Simulation summary

We ran MACE-MPA-0 (machine-learned potential) on Pt₃Te₈ [#148] and found that its cell volume per atom is 26.4 Å3/atom. When AuInTe2 [Pccm] is calculated with PBEsol+D4 (remark: doubtful: it relaxed to a cell whose proportions differ from the given one's by over 8%), the cell volume per atom is 29.2 Å3/atom. We ran r2SCAN meta-GGA on heterogenite-3R (HCoO₂) and found that its cell volume per atom is 7.6 Å3/atom. Experiment gives HCoO2 (P63/mmc) a volume of 7.77 Å³/atom (diffraction). When Rb₂Li₄Ac₂Bi₃Sb [#8] is calculated with HSE06 hybrid DFT, the cell volume per atom is 33.2 Å3/atom.